First-principles data

hcp dysprosium [P63/mmc] by r2SCANh → V/N 33 Å3/atom; vs lab value: volume = 31.52 Å³/atom (diffraction)
La4CoBr5 [C2/m] by r2SCAN+rVV10 → V/N 33 Å3/atom
La3PdGe3 [Imm2] by r2SCAN → V/N 26 Å3/atom
C5N2S3Cl3 [P21/c] by r2SCAN+rVV10 → V/N 17 Å3/atom
Ba5As3 [P63/mcm] by r2SCAN+rVV10 → V/N 37 Å3/atom
Ba3AsS [P21/m] by r2SCAN+rVV10 → V/N 39 Å3/atom
Fe2PdO [Cm] by r2SCAN → V/N 13 Å3/atom
Cr2FeNi [Cmm2] by r2SCAN → V/N 12 Å3/atom
SrCa2Al2 [C2/m] by r2SCAN → V/N 34 Å3/atom
BaSrIr [P21/m] by r2SCAN+rVV10 → V/N 40 Å3/atom
Sr2CuSi [Amm2] by r2SCAN → V/N 28 Å3/atom
NiAuI4 [C2/m] by r2SCAN+U+rVV10 → V/N 32 Å3/atom
CoPdTe6 [P-1] by r2SCAN → V/N 26 Å3/atom
La4IrAg2 [C2/m] by r2SCAN → V/N 31 Å3/atom
TcSCl3 [P-1] by r2SCAN+rVV10 → V/N 25 Å3/atom
SrLaZn [I4mm] by r2SCAN → V/N 34 Å3/atom
CaY3Ti4O12 [P1] by r2SCAN+U → V/N 12 Å3/atom
Ba5Sr [P4/mmm] by r2SCAN → V/N 66 Å3/atom
Rb6ReP4 [P63mc] by r2SCAN+rVV10 → V/N 35 Å3/atom
coulsonite (FeV2O4) by r2SCANh → V/N 11 Å3/atom; vs lab value: volume = 10.79 Å³/atom (diffraction)
Ba2NiRuSi2 [P-4m2] by r2SCAN+rVV10 → V/N 27 Å3/atom
Ba5Si2As [I4/mcm] by r2SCAN → V/N 37 Å3/atom
Y2ScC2 [C2/m] by r2SCAN → V/N 19 Å3/atom
Ni2TiSn [Fm-3m] by MS2 → V/N 14 Å3/atom; vs lab value: volume = 14.11 Å³/atom (diffraction)
hcp erbium by HSE06 → V/N 32 Å3/atom; vs lab value: volume = 30.64 Å³/atom (diffraction)
Ba5Ge2Bi [I4/mcm] by r2SCAN → V/N 40 Å3/atom